Computed values

tetragonal Ge2CO2 (I-4m2, #119); PBE+D3(BJ) (remark: doubtful); harmonic mean of the directional hole effective masses 0.663 m0
Co3ZnF8 (P2/m); DFT-PBE; average bond length from Co to its 6 closest atoms 2.064 Å
tetragonal LaCo2Ge2 (lanthanum cobalt germanide) (I4/mmm, #139), (101) surface plane, 3.8 Å film; DFT-PBE; electron work function 4.21 eV
monoclinic ordered GaAs0.8Sb0.2 (Cm, #8); r2SCAN+D3(BJ); theoretical energy separation between the highest filled and lowest empty states 0.099 eV
monoclinic GeSi2N4 (Pm, #6), antimony incorporated on the germanium sublattice (site 2 of 2), 1 in 4; DFT-PBE (remark: doubtful: it includes the strain energy of another functional's geometry); ΔE_sub 4.95 eV
monoclinic RuNiSi2 (ruthenium nickel silicide) (P21, #4); MACE-MPA-0 (machine-learned potential); lowest Γ-point phonon frequency excluding acoustic modes (imaginary reported as negative) 105.7 cm⁻¹
orthorhombic IrCuAl2 intermetallic (Cmme, #67), (110) surface plane, 10.8 Å film; PBE+rVV10L (remark: doubtful: it includes the strain energy of another functional's geometry); surface energy per unit area 1.85 J/m2
cubic MoOSe (P213, #198), (001) surface plane, 11.1 Å film; DFT-PBEsol (remark: doubtful: the cells may differ in a second way, such as a distortion that only some of them made, so their differences needn't come from the stated change); electron work function 4.97 eV
orthorhombic ordered ZnS0.25Se0.25Te0.5 (Pmm2, #25); DFT-PBE; m_e* 0.10 m0
CdSb (Pbca), (001) surface, 4.4 Å film; DFT-PBE; surface energy per unit area 0.27 J/m2
α-cristobalite silicon(IV) oxide, (001) surface plane, 8.6 Å film; DFT (r2SCAN); VBM depth below vacuum 8.20 eV; vs expt.: SiO2 (amorphous): ionisation energy = 9.4 eV
trigonal CdSiCTe (P3m1, #156), (11-20) surface plane, 7.7 Å film; DFT-PBE (remark: doubtful: it includes the strain energy of another functional's geometry); surface energy per unit area 0.31 J/m2
rhombohedral ordered MgS0.5Se0.5 (R-3m, #166), (11-20) surface plane, 5.6 Å film; RPBE; theoretical E_g^dir 0.282 eV
1T-HfS2 (P-3m1), Cl substituting for S, 12.5% Cl; r2SCAN+D3(BJ)-ATM; theoretical widest gap in the density of states around E_F 1.495 eV; theoretical energy separation between the highest filled and lowest empty states 0.000 eV; vs expt.: undoped HfS2 (P-3m1): band gap = 1.96 eV (indirect)
tetragonal AgCu intermetallic (P4/nmm, #129), (110) surface plane, 7.9 Å film; DFT-PBEsol (remark: doubtful: the k-mesh, or the interpolation on it, may be too coarse); near-Fermi-level density of states (DOS, window half-width ≈ 0.2 eV) 0.358 states/eV per atom
trigonal ordered HfSSe0.5Te0.5 (P3m1, #156), scandium incorporated on the hafnium sublattice (3-fold site), 12.5% Sc; r2SCAN+D3(BJ) (remark: doubtful: the average over energy may be far from the value at the Fermi level itself, and can even change the other way); near-Fermi-level density of states (DOS, window half-width ≈ 0.4 eV) 0.102 states/eV per atom
3R-MoS2 (R3m), sheet, 1 layer; non-SCC DFTB+LJ (tight binding); m_e* 0.61 m0
monoclinic ordered GeS0.25Se0.75 (Pm, #6), neutral germanium vacancy (site 4 of 4), 32-atom cell, from the pure elements; PET-OMat-S (machine-learned potential) (remark: doubtful: it includes the strain energy of another functional's geometry); energy of formation 1.14 eV
HfZrN2Cl2, sheet; DFT-PBE; VBM depth below vacuum 6.61 eV
epsilon-InSe (P-6m2); PBE+D3(BJ); E_f -0.49 eV atom⁻¹; vs expt.: InSe (R3m): formation enthalpy = -118 kJ/mol (at 298 K)
2H-aluminum monophosphide, (11-20) surface plane, 5.8 Å film; PBE+D3 (remark: doubtful: it includes the strain energy of another functional's geometry); surface energy per unit area 1.07 J/m2
orthorhombic ordered Ge0.75Si0.25O2 (Cmmm, #65), arsenic incorporated on the oxygen sublattice (site 3 of 3), 1 in 16; DFT-PBE (remark: doubtful); theoretical widest gap in the density of states around E_F 0.714 eV
MnGa intermetallic, slab model of the (101) surface, about 9 Å thick ({111} on the underlying cubic axes), with Sn for the outermost Ga; DFT-PBE; average nearest-neighbour interatomic distance 2.615 Å; geometric thickness (center to center of the outermost atoms) 7.574 Å; nearest-neighbour separation between a substitutional atom and the host film 2.711 Å
Al4GeO8 (C2/m), (001) surface, 7.6 Å film; DFT-PBE; average nearest-neighbour interatomic distance 1.797 Å; film thickness measured between the outermost atomic centers 6.788 Å; shortest interatomic distance 1.730 Å
rhombohedral ordered Cd0.2Zn0.8S (R3m, #160); DFT-PBEsol; m_e* 0.16 m0
monoclinic W3S3TeSe2 (Cm, #8); rev-vdW-DF2; harmonic mean of the directional hole effective masses 0.836 m0; Hill-averaged shear modulus G_H 36.07 GPa; Hill-averaged Young's modulus 88.06 GPa; polycrystalline Poisson's ratio ν (Hill average) 0.221
orthorhombic LaAu intermetallic (Cmcm, #63), neutral hydrogen at an interstitial site, under -0.5% of biaxial strain in the (001) plane, 24-atom cell, La-rich; PET-OMat-S (machine-learned potential); energy of formation -0.45 eV
D019 trititanium aluminide, germanium incorporated on the aluminum sublattice, 1 in 6; DFT (r2SCAN); lattice constant a 5.742 Å; length of lattice vector c 4.615 Å; average nearest-neighbor distance at the 12-coordinate dopant site 2.836 Å; ΔV_atom/V_atom -0.725 %
monoclinic Hf2V2CN3 (C2/m, #12), (010) surface plane, 4.6 Å film; DFT-PBEsol; electron work function 3.73 eV
rhombohedral ordered Cd0.5Hg0.5Se0.5Te0.5 (R3m, #160); MACE-MPA-0 (machine-learned potential); E_f -0.36 eV atom⁻¹
trigonal PbCdSSe (P3m1, #156), bismuth incorporated on the cadmium sublattice, 1 in 9; rev-vdW-DF2 (remark: doubtful); total spin magnetic moment of the cell 0.415 μ_B; maximum site-projected spin moment 0.036 μ_B
hexagonal SnSSe (P63mc, #186), two-dimensional crystal, 2 layers; PBEsol+D3(BJ) (remark: doubtful); electron affinity (EA) 5.62 eV